Computed values

Tl2S (R3), on the r2SCAN+rVV10 structure by G0W0@PBE -> calculated band-gap energy 1.42 eV; vs lab value: band gap = 1.12 eV (anti-CdI2-type superstructure, optical absorption)
FePS3 (iron phosphorus trisulfide) (#12) by BEEF-vdW -> calculated band-gap energy 0.71 eV
CsGdZnTe3 (Cmcm), on the r2SCAN+rVV10 structure by CAM-B3LYP -> calculated band-gap energy 4.68 eV; vs lab value: band gap = 2.12 eV (orthorhombic, approximate)
defect chalcopyrite zinc indium telluride by r²SCAN+rVV10 -> calculated band-gap energy 1.37 eV; vs lab value: band gap = 1.4 eV (roughly, a direct gap, at an unstated temperature, by optical absorption)
tetragonal lanthanum oxychloride by hybrid DFT (HSE06) -> calculated band-gap energy 5.76 eV
KNb3O8 (potassium triniobate) (#63), geometry: r2SCAN by HSE06 with spin-orbit coupling -> calculated band-gap energy 4.12 eV; vs lab value: band gap = 3.7 eV (powder)
B20 manganese monosilicide (#198) by AM05 -> calculated band-gap energy 0.00 eV; vs lab value: band gap = 0 eV (a metal, no gap)
defect chalcopyrite zinc gallium selenide (#82) by PBE0 -> calculated band-gap energy 3.13 eV; vs lab value: band gap = 2.2 eV (defect chalcopyrite, 298 K, approximate)